DFT results

compound  space group  method  remark  result  experiment
rocksalt barium monosulfide  Fm$\bar{3}$m  r²SCAN  -  ΔE$_f$ -2.40 eV atom⁻¹  formation enthalpy = -460 kJ/mol (298 K)
EuCd$_2$P$_2$  P$\bar{3}$m1  rev-vdW-DF2  -  length of lattice vector a 4.331 Å; lattice parameter c 6.996 Å  a = 4.325, c = 7.177 Å (trigonal CaAl2Si2-type, 298 K, XRD)
Tl$_2$O (dithallium oxide)  R$\bar{3}$m  BEEF-vdW  -  ΔE$_f$ -0.62 eV atom⁻¹  formation enthalpy = -178.7 kJ/mol (298 K)
brownmillerite dicalcium ferrite  -  MS2  -  ΔE$_f$ -2.18 eV atom⁻¹  formation enthalpy = -2.4462 eV/atom (298 K)
NiSO$_4$·H$_2$O  C2/c  HSE06+D3, Reuss's bound, as under hydrostatic pressure  D3 may have made this false; near a switch in D3  bulk modulus 65 GPa  bulk modulus = 60 GPa (monoclinic kieserite type (alpha), high-pressure crystallography)
cubic perovskite potassium trifluoromanganate  -  rev-vdW-DF2  -  aggregate shear modulus 29.0 GPa; polycrystalline Young's modulus E 76.0 GPa; effective isotropic Poisson ratio 0.310; C11 117 GPa; C12 41.7 GPa; C13 41.7 GPa  shear modulus = 30.96 GPa (cubic perovskite, 298 K, Hill average of single-crystal elastic constants, ultrasonic pulse), Poisson's ratio = 0.294 (perovskite, single crystal, 298 K, Hill average of single-crystal constants, ultrasonic pulse), C11 = 115.3 GPa (perovskite, 293 K, sound velocity), C12 = 39.7 GPa (perovskite, 293 K, sound velocity)
orthorhombic arsenic anhydride  -  r²SCAN  -  cohesive energy 4.01 eV atom⁻¹  cohesive energy = 4.0329 eV per atom (0 K)
ScCu$_2$  I4/mmm  r²SCAN+rVV10  -  ΔE$_f$ -0.24 eV atom⁻¹  -
columbite cobalt(II) niobate  -  GGA-PBEsol  -  ΔE$_f$ -2.26 eV atom⁻¹  -
chalcopyrite zinc germanium diarsenide  -  MS2  -  bulk modulus 71 GPa  -
B35 iron monogermanide  -  GGA-PBE  -  ΔE$_f$ -0.12 eV atom⁻¹  -
AgBiP$_2$S$_6$  P$\bar{1}$  revPBE  it relaxed far from the starting structure  length of lattice vector a 6.640 Å; b-axis lattice constant 9.553 Å; lattice parameter c 11.257 Å; unit cell angle ∠(b, c) 109.78 deg; lattice angle β 88.71 deg; γ 96.48 deg  a = 6.383, b = 7.144, c = 9.537 Å (single crystal, 298 K, single-crystal X-ray diffraction, on the paper's own axes)
CuP$_2$ (copper diphosphide)  P2$_1$/c  r²SCAN  -  V/N 16.0 Å^3/atom  volume = 16.14 Å³/atom (diffraction)
L12 Zr$_3$Al  -  r²SCANh  -  C33 163 GPa; C44 80.4 GPa; C66 80.4 GPa  -
CeIn$_3$  Pm$\bar{3}$m  r²SCAN+rVV10  -  V/N 25.4 Å^3/atom  volume = 25.80 Å³/atom (diffraction)
wittichenite BiCu$_3$S$_3$  -  r²SCANh  -  ΔE$_f$ -0.33 eV atom⁻¹  formation enthalpy = -0.311 eV per atom (at 298 K, by electromotive force measurements)